formula, symmetry, case, experimental value, functional, remark, result
BaNb2O3(AsO4)2, R-3c, -, -, HSE06, -, ΔHf -2.2 eV/atom
Ba3Zr2O7, I4/mmm, -, -, B3LYP, without LO-TO splitting, highest Γ-point phonon frequency 646 cm^-1
RbTbCdTe3, Cmcm, (010) facet, -, r2SCAN+rVV10, 4f levels left out, valence band maximum below the vacuum level 3.4 eV
Cd2Ge2AsP3, C2, -, -, "strained cells' levels (r2SCAN, without spin-orbit coupling)", -, deformation potential E_def of the valence band 1.2 eV
Sc2Zr2N3, C2/m, -, -, r2SCAN, -, ΔHf -1.8 eV/atom
Y3Se2, R-3m, -, -, r2SCAN+rVV10, -, site magnetic moment (max.) 0.19 μB; magnetization 0.09 T; magnitude of the spin polarization at the Fermi level 37 %; energy by which FM order is favored over the best competing order 5 meV per magnetic atom
ScAlO3 perovskite, -, -, -, "r2SCAN with the gap of HSE06, with independent particles", -, extinction coefficient κ of the film at a wavelength of 193 nm 0.00; Re(ñ) of the film at 193 nm 2.42
BaSr3Ti4O12, P4/mmm, -, -, r2SCAN, -, mean atomic volume 12 Å3/atom
KCuZrS3, Cmcm, "carriers: holes, per-atom: 0.05", -, r2SCAN, -, r2SCAN Tc for p-type doping of 0.05 holes per atom 0.0 K; r2SCAN-based critical temperature for superconductivity in anisotropic theory under p-type doping of 0.05 holes per atom 0.0 K; e-ph coupling parameter for 0.05 doped holes per atom using the r²SCAN functional 0.168; r2SCAN ωln for hole doping of 0.05 per atom 15.9 meV
Li3AuS2, Ibam, (121) facet, -, r2SCAN, -, valence band maximum below the vacuum level 4.7 eV
NaCaBiF6, P3, -, -, r2SCAN, -, ΔHf -3.3 eV/atom
CaDy4Zn5, P4/mmm, -, -, r2SCAN, -, mean atomic volume 23 Å3/atom
Gd2Mo3O12, C2/c, -, -, derived from displacements and Berry phases for the dielectric response (r2SCAN+U+rVV10), -, lowest IR-active phonon frequency 105 cm^-1
calcite-type MnCO3, -, -, "volume 10.29 Å³/atom (295 K, diffraction)", r2SCAN+U, -, mean atomic volume 10 Å3/atom
WAl, P4/nmm, (001) facet, -, r2SCAN, -, surface formation energy 1.3 J/m²
Ca5(PO4)3F, P63/m, -, -, TASK, -, computed smallest vertical gap minus fundamental gap at the TASK level 0.01 eV
Li5Ni3Ti2O10, P-1, -, -, "r2SCAN+U with the gap of HSE06, with independent particles", -, extinction coefficient κ of the film at a wavelength of 248 nm 0.46; Re(ñ) of the film at 248 nm 2.44
Co8Pt3, C2/m, -, -, r2SCAN+rVV10, -, net magnetic moment μ 1.5 μ_B/atom
Ca3Pd2, I4/mmm, (001) facet, -, r2SCAN+rVV10, -, surface formation energy 0.6 J/m²
Hg3TeS2, C2, -, -, r2SCAN+rVV10, -, density 8.30 g/cc; signed distance to the hull of all other phases (positive above) 25 meV/atom; cohesion energy 2.00 eV/atom
Hf3Se2, P6_3/mmc, (0001) facet, -, r2SCAN+rVV10, -, surface formation energy 1.6 J/m²
Si2Te, Cmcm, -, -, r2SCAN+rVV10, -, r2SCAN BTE mean free path Λ50 at 50% thermal conductivity accumulation at 300 K 36.3 nm; relative weight of four-phonon processes in the scattering of heat-conducting phonons at 300 K (r2SCAN Boltzmann transport) 11.0 %
InGaTe, Imma, -, -, HSE06, -, density 5.96 g/cc; signed distance to the hull of all other phases (positive above) 107 meV/atom
SrMgFe(PO4)2, P-1, temperature: 300, -, Boltzmann equation in the hybrid HSE06, without scattering by spins, "average lattice thermal conductivity at 300 K from the Boltzmann transport equation (HSE06) 1.11 W/(m K); HSE06-BTE phonon thermal conductivity at 300 K, minimised over all directions 0.88 W/(m K); HSE06 Boltzmann-transport lattice thermal conductivity anisotropy (highest/lowest direction) at 300 K 1.43"
HgS, P63mc, -, "HgS (cinnabar, P3121): density 8.1 g/cm³; HgS (phase not stated): cohesive energy 398.3 kJ/mol (298 K)", r2SCAN, -, density 7.42 g/cc; signed distance to the hull of all other phases (positive above) 31 meV/atom; cohesion energy 1.92 eV/atom; electronic density of states at the Fermi level N(EF) 0.00 per eV per atom
BaRhCd, C2/m, (100) facet, -, r2SCAN, -, surface formation energy 0.4 J/m²
4H-ZnS, -, -, -, a fit to the RPA's screening (on r2SCAN's bands), -, inverse screening length 1.28 Å⁻¹
Ti2VO4, C2/m, temperature: 300, -, Boltzmann equation in r2SCAN+U, without scattering by spins, "isotropically averaged lattice contribution to the thermal conductivity at 300 K (DFT+U, r2SCAN functional) 19.12 W/(m K); lowest directional κL at 300 K (r2SCAN+U, phonon BTE) 14.44 W/(m K); κ_lat anisotropy ratio (max/min) at 300 K from BTE calculations using r2SCAN with a Hubbard U correction 1.52"
Sc3TiN4, Cmmm, -, -, r2SCAN, -, mean atomic volume 11 Å3/atom
YMn4Ga4Al4, I4/mmm, -, -, r2SCAN, -, rigidity modulus 70 GPa; Young's modulus of elasticity 163 GPa
hawleyite (CdS), -, -, -, "strained cells' levels (r2SCAN, without spin-orbit coupling)", -, deformation potential E_def of the valence band 1.5 eV
ScMg2Rh3, P4/mmm, -, -, r2SCAN, -, mean atomic volume 15 Å3/atom